Simulation summary

LAK predicts that B2 NiAl (Pm-3m) has a volume per atom of 12.1 Å³/atom. Measurements on NiAl (Pm-3m) find a volume of 11.96 Å³/atom (diffraction).
DD-r2SCANH gives Li2BaSe2 (I4/mmm) (on the lattice of Li2BaTe2) a theoretical E_g of 3.39 eV.
CHGNet 0.3.0 (machine-learned potential) gives NiGaO3 (P63/mmc) a volume per atom of 10.5 Å³/atom.
r²SCAN gives ZrNbAs2 (P6_3mc) a volume per atom of 19.3 Å³/atom.
MS-PBEl predicts that BaLaAuGa (F-43m) has a ΔE_f of -0.50 eV/atom.
HSE06+D3(BJ) predicts that SnPtS4 (P-3m1) has a theoretical lowest direct band-gap energy E_dir of 2.285 eV.
HSE06 gives Ga3B2NAs4 (R3m) (on the lattice of Ga3B2NP4) an electronic DOS in a window of about ±0.2 eV centered on the Fermi energy of 0.031 states/eV per atom.
HSE06+D3 predicts that 3R-MoS2 (+2% uniaxial strain along [1-100], other dimensions held) has a theoretical E_g of 1.40 eV.